Simulation summary

Within DFT (r2SCAN), rhombohedral Cu₃Re₆S₅Se₃Te₃Tl [R3c] is found to have a formation enthalpy of -0.38 eV per atom.
Li5Mg2Nb5Ag6Sn2 [P4/mmm] was studied in DFT (r2SCAN), where its average volume per atom equals 17.6 Å³/atom.
AlS3O9Cl3 [P-3] was studied in hybrid DFT (HSE06), where its calculated E_g (direct) equals 6.30 eV.
Within Boltzmann equation in r²SCAN+U, AgMnVO5 [Pbam] (temperature: 300) is found to have a r2SCAN+U BTE mode-averaged phonon linewidth normalized by frequency at 300 K of 2.67 % and a relative contribution of phonon coherences to the lattice thermal conductivity at 300 K (BTE, r2SCAN+U) of 16.34 %.
Within DFT (r2SCAN), InGaP2 [Pna21] is found to have a formation enthalpy of -0.43 eV per atom.
2H ε-GaSe was studied in r²SCAN+rVV10, where its bulk modulus equals 32 GPa. When GaSe (P-6m2) is measured, the bulk modulus is 34 GPa (give or take 2, by compression).
Within r²SCANh, of the electrons alone, at long wavelengths, orthorhombic LiLuO₄Si [Pnma] is found to have a birefringence of 0.037 and a refractive index of 1.717.
Within r²SCAN+rVV10, trigonal S₅SeZr₃ [P31m] is found to have a total (electronic + ionic) dielectric constant of 31.1.
AlCV₂ MAX phase [P6₃/mmc] was studied in DFT (r2SCAN), where its Fermi velocity (RMS average) equals 3.46 10⁵ m/s.
trigonal Li₂ZnS₂ (lithium zinc sulfide) [P3m1] was studied in DFT (r2SCAN), where its total (electronic + ionic) dielectric constant equals 12.0.
Within r²SCAN, for the best-conducting or the mean polarisation, tetragonal intermetallic Mg₂InGa₄ [I4/mmm] is found to have an energy of the first plasmon for the polarisation of highest conductivity or averaged over polarisations of 13.09 eV.
the (001) tetragonal intermetallic Zr₆ReOs₂ surface [I4/mmm] was studied in DFT (r2SCAN), where its surface energy equals 1.37 J/m².